DFT results

PBE+D3 run on Bi12TiO20 (space group I23) finished: elastic stiffness constant C33 = 122 GPa, elastic stiffness constant C44 = 25.3 GPa, elastic stiffness constant C66 = 25.3 GPa [experiment: C44 25 GPa (295 K, piezoelectric resonance)]
RPBE run on Ba4Ga4SnSe12 (space group P-421c) finished: cell parameter a = 14.187 Å, c lattice constant = 6.667 Å [experiment: a = 13.607, c = 6.51 Å (tetragonal)]
HSEsol run on rocksalt zirconium carbide finished: calculated energy band gap = 0.00 eV
HSEsol run on zinc selenite (space group Pbca) finished: cell parameter a = 6.155 Å, b lattice parameter = 11.877 Å, c lattice constant = 7.250 Å [experiment: a = 6.225, b = 11.976, c = 7.188 Å (diffraction, on the paper's own axes)]
G₀W₀@r²SCAN+U run on manganese(II,III) oxide (space group I4_1/amd), r2SCAN+U relaxed structure finished: calculated energy band gap = 2.59 eV
DFT (LDA) run on BiNbO4 (space group Pnna) finished: cell parameter a = 5.621 Å, b lattice parameter = 11.558 Å, c lattice constant = 4.939 Å [experiment: a = 5.683, b = 11.717, c = 4.985 Å (diffraction, on the paper's own axes)]
DFT-PBE run on perovskite erbium orthoferrite finished: ΔE_f = -2.44 eV/atom [experiment: formation enthalpy -1397 kJ/mol (compiled experimental thermochemistry)]
RPBE run on AgTi2 (space group I4/mmm) finished: cell parameter a = 2.973 Å, c lattice constant = 12.166 Å [experiment: a = 2.95 Å (MoSi2 type (C11b))]